Simulation summary

We ran HSE06 on Cd2SeTe (P-4m2) (+3% uniaxial strain along [100]) and found that its calculated Eg^dir is 0.994 eV.
When LaYO3 (R-3) (+1.5% biaxial strain in the (11-20) plane, other dimensions held) is calculated with HSE06, the calculated Eg^dir is 5.882 eV, the strain energy per atom is 6.050 meV per atom and the mean in-plane stress (negative in compression) is 3.919 GPa.
When Ag2CdCl4 (C2/m) is calculated with HSE06, the calculated Eg^dir is 3.369 eV.
We ran HSE06 on Ir2SbAsS2 (P2_1) (under +6.75% shear between [100] and [010]) and found that its calculated Eg^dir is 2.305 eV, its directionally averaged hole effective mass (harmonic mean) is 0.397 m_e, its strain energy per atom is 23.15 meV per atom and its shear stress is 6.319 GPa.
When CH4N2Se (P4/nmm) (at 1 GPa) is calculated with GW (G₀W₀@r2SCAN), the calculated Eg^dir is 6.406 eV.
Measurements on RbI (NaCl structure, Fm-3m) find a band gap of 6.3 eV. When RbI (R3m) is calculated with SOGGA, the calculated Eg^dir is 3.597 eV.
When Hf2Sn3S4Se6 (P3m1) (-1.5% biaxial strain in the (0001) plane) is calculated with B3LYP, the calculated Eg^dir is 2.078 eV.
We ran DD-r2SCANH+SOC on delafossite LaCuO2 (+0.8% isotropic strain within the (10-10) plane) and found that its calculated Eg^dir is 4.570 eV.
We ran QSGW on Li2HgSnS2Se2 (Fmm2) and found that its calculated Eg^dir is 2.651 eV.
When nitronium nitrate (N2O5) (at a pressure of 1 GPa) is calculated with r2SCAN+D3(BJ), the calculated Eg^dir is 1.685 eV.
We ran HSE06+D3 on Ga4Te2SeS (Pm) (+2% uniaxial strain along [010], other dimensions held) and found that its calculated Eg^dir is 1.025 eV, its strain energy per atom is 2.594 meV per atom and its uniaxial tensile stress (negative in compression) is 1.631 GPa.
When C2H8MgN2O4Se2 (P2_1/c) (at a pressure of 8 GPa) is calculated with HSE06+D3, the calculated Eg^dir is 4.507 eV.
We ran r2SCAN+D4 on Cs3Na2Cl3IBr (I-4m2) (at the lattice parameters of Cs3Ag2Cl3IBr) and found that its calculated Eg^dir is 4.100 eV.
When Ga2SnSi3O11 (P1) (at the lattice parameters of Al2SnSi3O11) is calculated with mBJ, the calculated Eg^dir is 4.335 eV.
When C8H12S4 (P-1) is calculated with r2SCAN+D3(BJ), the calculated Eg^dir is 1.702 eV.
When MgAt2 (P-3m1) is calculated with rev-vdW-DF2, the calculated Eg^dir is 2.214 eV.
We ran HSE06 on Na4AuI5 (R-3m) and found that its calculated Eg^dir is 2.594 eV.
We ran HSE06+D3(BJ) on ZrSO (Pnma) and found that its calculated Eg^dir is 3.154 eV and its directionally averaged hole effective mass (harmonic mean) is 0.740 m_e.
When tetragonal SrZrO3 (at a pressure of 3 GPa) is calculated with LDA, the calculated Eg^dir is 3.752 eV.
When ZrPt2S4Te2 (C2/m) is calculated with r2SCAN+D3(BJ), the calculated Eg^dir is 0.291 eV.
Experiment gives unstrained TeO2 (alpha-TeO2 (paratellurite), P41212) a smallest direct gap of 3.79 eV (powder, diffuse reflectance spectroscopy). When gamma-TeO2 ([001] axis strained uniaxially by -1%) is calculated with HSE06, the calculated Eg^dir is 4.545 eV, the median optical transition energy E_med is 8.226 eV, the strain energy per atom is 0.263 meV per atom and the uniaxial tensile stress (negative in compression) is -0.440 GPa.
In the lab, V2O5 (Pmmn) shows a smallest direct gap of 2.3 eV (powder, diffuse reflectance). We ran BEEF-vdW on V2O5 (Pnma) and found that its calculated Eg^dir is 2.095 eV.
We ran HSE06 on Fe2InGa3Se8 (C2) (ferromagnetic (001) sheets with alternating magnetization) and found that its calculated Eg^dir is 1.761 eV and its maximum local spin moment is 3.481 μ_B.
When Si3As4 (P-43m) ([111] axis strained uniaxially by -1.5%) is calculated with LDA, the calculated Eg^dir is 0.437 eV.
When C4H12Br6O4Ta2 (P-1) (-1.5% isotropic strain within the (001) plane) is calculated with HSE06+D3, the calculated Eg^dir is 3.641 eV, the strain energy per atom is 0.725 meV per atom and the mean in-plane stress (negative in compression) is -0.382 GPa.
We ran r2SCAN on Cs2AgIrCl6 (Fm-3m) and found that its calculated Eg^dir is 1.018 eV.
When RbF (NaCl structure, Fm-3m) is measured, the band gap is 10.3 eV. When RbF (R3m) is calculated with r2SCAN+D3(BJ)-ATM, the calculated Eg^dir is 6.374 eV.
When Al2NbVO8 (Pmma) (-1.2% isotropic strain within the (001) plane) is calculated with HSE06, the calculated Eg^dir is 4.625 eV, the strain energy per atom is 1.215 meV per atom and the mean in-plane stress (negative in compression) is -1.382 GPa.
We ran evGW0@r2SCAN on CdZn4SSe4 (I-4m2) and found that its calculated Eg^dir is 2.436 eV.
When MgGa2GeN4 (Pmm2) (at the lattice parameters of MgGa2SnN4) is calculated with HSE12, the calculated Eg^dir is 2.251 eV.
When La2Hf2SiO9 (C2/m) is calculated with HSE06, the calculated Eg^dir is 5.845 eV.
When SrCaTe4 (P4/nbm) is calculated with revTPSS, the calculated Eg^dir is 1.076 eV.